{"formula": "MgGa2N2", "sg": "P3m1", "xc": "DFT-r2SCAN", "energy of formation [eV per atom]": -0.54}
{"formula": "tetragonal AgGaTe2", "sg": "#122", "xc": "DFT-HSE06", "computed least direct gap [eV]": 1.25, "experiment": "band gap = 1.32 eV (chalcopyrite, direct)"}
{"formula": "HfGe4S6", "sg": "P-1", "case": "(30-1) surface", "xc": "r2SCAN+rVV10", "surface energy [J/m²]": 0.25}
{"formula": "tetragonal Mn5Fe4Ge2Se5", "sg": "#139", "xc": "DFT-r2SCAN", "volume [Å³ per atom]": 17.8}
{"formula": "cubic La3Ga5O12", "sg": "#230", "xc": "DFT-r2SCAN", "energy given off in reacting with ice [eV per molecule]": 0.20, "mass that the first step takes up from ice [%]": 1.9}
{"formula": "TaFe2Ru9Ga6", "sg": "P-31m", "xc": "DFT-r2SCAN", "shear modulus [GPa]": 112, "Young's modulus [GPa]": 289}
{"formula": "monoclinic LaNdO2(O2)", "sg": "#8", "xc": "DFT-r2SCAN", "remark": "4f levels left out", "computed band gap [eV]": 4.09}
{"formula": "monoclinic Ge2SeS", "sg": "#11", "xc": "r2SCAN+D4", "volume [Å³ per atom]": 22.6}
{"formula": "ScTe", "sg": "Fm-3m", "xc": "r2SCAN+rVV10", "net moment [μB per atom]": 0.00}
{"formula": "cubic Dy6ErS8", "sg": "#225", "xc": "r2SCAN with the coupling to phonons", "Sommerfeld coefficient γ in r2SCAN [mJ/(mol K²)]": 14.85}
{"formula": "TlIO3", "sg": "R3m", "xc": "DFT-r2SCAN", "energy of formation [eV per atom]": -0.56, "experiment": "formation enthalpy = -267.4 kJ/mol (298.15 K, evaluated thermochemical data)"}
{"formula": "tetragonal PbSe2(112) surface", "sg": "#140", "xc": "r2SCAN+rVV10", "work function [eV]": 4.48}